Computed values

With GW (G₀W₀@PBE), we obtain for Cu2GaScO4 (P-3m1) a computed band gap of 2.21 eV.
With PBEsol, we obtain for Ni3Cu3Sn2 (Pmm2) a unit cell dimension a of 4.272 Å, a unit cell dimension b of 5.344 Å, a unit cell dimension c of 4.568 Å, a density of 9.620 g/cm^3, a mean nearest-neighbor separation of 2.564 Å and a minimum first-shell distance around Ni of 2.532 Å.
Calculations on MgHfB4 (Pmmm) with SCAN yield a computed band gap of 0.00 eV.
With PBE, we obtain for ZrSi3O8 (C222) a mean atomic volume of 10.2 Å3/atom.
With r²SCAN+rVV10, we obtain for SnGeO3 (C2/m) a computed band gap of 0.77 eV.
With PBEsol, we obtain for Sc2InN3 (P-3m1) a mean atomic volume of 11.6 Å3/atom.
With PBEsol, we obtain for HfMn6Sn6 (P6/mmm) (-1.5% uniaxial strain along [0001]) a unit cell dimension a of 5.330 Å, a unit cell dimension c of 8.681 Å, a density of 9.488 g/cm^3, a mean nearest-neighbor separation of 2.682 Å, a minimum first-shell distance around Mn of 2.641 Å and a longest Mn bond length in the first coordination shell of 2.759 Å. In the lab, unstrained HfMn6Sn6 (P6/mmm) shows a = 5.449, c = 8.977 Å (300 K, neutron powder diffraction).
With PBE, we obtain for K2Ni3SiAs4 (C222) a mean atomic volume of 20.5 Å3/atom.
With PBE, we obtain for Cd4Mg2S3Se3 (P-3m1) an E_f of -0.77 eV atom⁻¹.
With r2SCAN, we obtain for ErZrC2 (R-3m) a mean atomic volume of 14.1 Å3/atom.
With PET-OMat-S (machine-learned potential), we obtain for TiInN2 (P4/mmm) (on the lattice of HfTiN2) an arithmetic mean of the Voigt and Reuss shear moduli of 95.84 GPa, a Hill-averaged Young's modulus of 256.1 GPa, an elastic constant C11 of 390.7 GPa, an elastic constant C12 of 188.9 GPa, an elastic constant C13 of 191.1 GPa and an elastic constant C33 of 420.6 GPa.
Calculations on a two-dimensional crystal of IrO2 with SevenNet-l3i5 (machine-learned potential) yield an in-plane ⟨Y2D⟩ of 108.3 N/m.
With PBE0, we obtain for zinc blende CuCl (F-43m) (initially cubic ZB) a computed band gap of 2.46 eV. Experimentally, it has a band gap of 3.43 eV (zincblende, direct, Gamma6-Gamma7).
With PBEsol, we obtain for Ta3Nb5P8 (P3m1) a density of electronic states g(E) within roughly 0.4 eV on either side of the Fermi level of 0.260 states/eV per atom.
With PBE, we obtain for In3Cu5O4 (C2/m) a unit cell dimension a of 7.936 Å, a unit cell dimension b of 5.965 Å, a unit cell dimension c of 9.110 Å, a density of 5.671 g/cm^3, a mean nearest-neighbor separation of 2.002 Å and a cell angle beta (conventional cell) of 99.60 °.
Calculations on W7Co (Cmmm) with EAM (force field) yield an arithmetic mean of the Voigt and Reuss shear moduli of 135.8 GPa, a Hill-averaged Young's modulus of 347.6 GPa, a Poisson's ratio νH in the Hill approximation of 0.280, an isotropic aggregate VP of 4.979 km/s, a polycrystalline shear wave velocity of 2.751 km/s and a Debye temperature ΘD from the average sound velocity of 365.5 K.
With r2SCAN, we obtain for Mg3Zn5O8 (Pm) (+2% uniaxial deformation along [001]) a computed band gap of 2.05 eV.
With HSE06@PBE, we obtain for Na6AsPSe8 (P-4) a computed band gap of 1.51 eV.
Calculations on Fe4AsP (P4mm) ((001) in-plane biaxial strain of -2.4%) with PBEsol yield an out-of-plane strain normal to (001) of 2.184 %.
Calculations on CsH2SbO4 (P2_1) with HSE06@PBE yield a computed lowest direct bandgap of 4.582 eV.
With PBEsol, we obtain for CdZnSe2 (P63mc) a unit cell dimension a of 4.130 Å, a unit cell dimension c of 13.67 Å, a density of 5.523 g/cm^3, a mean nearest-neighbor separation of 2.493 Å, a minimum first-shell distance around Se of 2.440 Å and a longest Se bond length in the first coordination shell of 2.624 Å.
Calculations on CdSeO4 (Cmcm) with r²SCAN+D3(BJ) yield a computed band gap of 2.31 eV.
With PET-OMat-S+D3(BJ) (machine-learned potential), we obtain for Al4AsSb3 (R3m) ((0001) in-plane biaxial strain of +3%) (remark: without LO-TO splitting) a highest Γ-point phonon frequency of 352 cm⁻¹.
With PBEsol, we obtain for B6N5P (Cm) an electron band mass of 0.43 m_0.
With EAM (force field), we obtain for 4H-Ag (P6_3/mmc) (starting from the P63/mmc structure) a bulk elastic modulus of 104 GPa. When Ag (fcc, Fm-3m) is measured, the bulk modulus is 100 GPa.
Calculations on Si2GeO6 (C2) ((010) in-plane biaxial strain of -0.8%) with PBE yield a computed lowest direct bandgap of 4.782 eV.
Calculations on GaAl4Sb5 (Imm2) (-0.75% biaxial strain in the (100) plane) with HSE06@PBE yield a computed lowest direct bandgap of 1.707 eV. Measurements on Al0.8Ga0.2Sb (alloy, F-43m) find a band gap of 1.49 eV (300 K, cast ingot, p-type 8.6e17 to 2.8e18 cm-3, optical).
With SevenNet-0 (machine-learned potential), we obtain for HfSi2O6 (C222) (at 3 GPa) a mean atomic volume of 16.8 Å3/atom.
With WC, we obtain for PbTiO3 (P4mm) ((100) in-plane biaxial strain of +3.6%) a strain energy per atom of 16.70 meV per atom and a mean biaxial stress (tension positive) of 5.464 GPa.
Calculations on FeBiO3 (Pm-3m) with LDA yield a density of electronic states g(E) within roughly 0.2 eV on either side of the Fermi level of 0.520 states/eV per atom, a DOS spin polarization near EF of -56.57 % and a maximum spin magnetic moment on a single atom of 2.476 μ_B. Experimentally, FeBiO3 (R3c) has an ordered moment of 3.75 μB (for Fe).
Calculations on CuInS2 (Pmn21) with PET-MAD-S 1.6 (machine-learned potential) (remark: without LO-TO splitting) yield a highest Γ-point phonon frequency of 355 cm⁻¹. In experiments on CuInS2 (I-42d), the highest zone-centre phonon is 328 cm⁻¹ (infrared spectroscopy).
With PBEsol0, we obtain for CuBiCl4 (C2/m) a computed band gap of 2.20 eV.